DFT results

r²SCAN run on Pu in Fddd, No. 70 finished: V/N = 17.3 Å³ per atom; vs experiment: Pu (P21/m): volume 20.04 Å³/atom (diffraction)
r²SCAN run on Cu2AgMg in I-4m2, No. 119 finished: V/N = 14.5 Å³ per atom
GFN1-xTB (tight binding) run on Al3BAs4 in Cm, No. 8 finished: V/N = 19.3 Å³ per atom
vdW-DF-cx run on Ag2Au6InSb in C2 finished: V/N = 18.2 Å³ per atom